First-principles data

Within DFT (r2SCAN), Ni$_{3}$Al [Fm$\bar{3}$m] is found to have a net magnetic moment of 0.00 μB/atom. Measurements on Ni3Al (Pm-3m) find a net moment of 0.0563 μB/atom (at a low temperature).
Within r2SCAN+rVV10 with HSE06 band edges, the monoclinic Ga$_{2}$O$_{3}$(100)/CuRhO$_{2}$(01$\bar{1}$2) heterojunction is found to have a valence offset (film less substrate) of -2.31 eV and a conduction offset (film less substrate) of -0.435 eV.
LiI(100)/AgGaS$_{2}$(101) was studied in r2SCAN+rVV10, where its work of separation equals 0.353 J/m², its shortest distance across equals 2.38 Å and its interface dipole equals -0.613 eV.
Within r2SCAN with HSE06 band edges, the interface between WGe$_{2}$ and Si(111) is found to have an electron barrier of 0.677 eV and a hole barrier of 0.442 eV.